DFT results

The (001) face of B20 manganese monosilicide (P2_13, no. 198) (4.4 Å thick) was studied in MACE-MPA-0 (machine-learned potential), where its surface energy equals 1.83 J m⁻².
W4SeTe7 (Pm) was studied in r²SCAN+rVV10, where its G_VRH equals 32.64 GPa, its VRH Young's modulus equals 77.41 GPa and its ν_VRH equals 0.186.
A neutral vacant Hf site (site 1 of 2) in Hf4WC5 (R-3m, no. 166) (30-site supercell, all Δμ = 0 relative to the elemental phases) was studied in r2SCAN meta-GGA (remark: doubtful: it includes the strain energy of another functional's geometry), where its formation energy E_f equals 7.49 eV.
A (001) slab of MgCuAl2 (around 14 angstroms thick, outermost aluminum swapped out for titanium) was studied in DFT-LDA, where its net magnetization equals 0.13 μ_B/atom.
Within rev-vdW-DF2, CoBi2Se4 (R-3m, no. 166) is found to have a ΔH_f of -0.22 eV/atom.
A 2D form of Ge2SSe (P2_1/m, no. 11) (3 monolayers) was studied in HSE06@PBE, where its calculated band-gap energy equals 1.56 eV. When bulk Ge2SSe (alloy, Pnma) is measured, the band gap is 1.28 eV (optical absorption).
Within PET-MAD-S 1.6 (machine-learned potential), Re18SeN5 (P1) (close pair) is found to have a defect–defect interaction energy (negative if attractive) of -0.430 eV.
Within MACE-MPA-0 (machine-learned potential), SrCaC2O6 (R-3, no. 148) is found to have a ΔH_f of -2.45 eV/atom.
wurtzite zinc oxide was studied in PET-OMAD-S+D3(BJ) (machine-learned potential), where its volume equals 11.6 Å³ per atom. Measurements on it find a volume of 11.90 Å³/atom (298 K, diffraction).
Within r²SCAN+SOC, the (11-20) face of copper indium oxide (P3m1, no. 156) (8.6 Å thick) is found to have an electronic density of states near the Fermi level (within about 0.2 eV) of 0.545 states/eV per atom.
Bi substituting for S (site 1 of 4) in WMo3S8 (P-6m2) (1 in 24) was studied in DFT (PBE) (remark: doubtful: it includes the strain energy of another functional's geometry), where its substitution energy E_sub equals 2.77 eV.
Within DFT (PBE), the (11-20) face of MgCd2O3 (P3m1, no. 156) (5.2 Å thick) is found to have an electron affinity (EA) of 4.25 eV.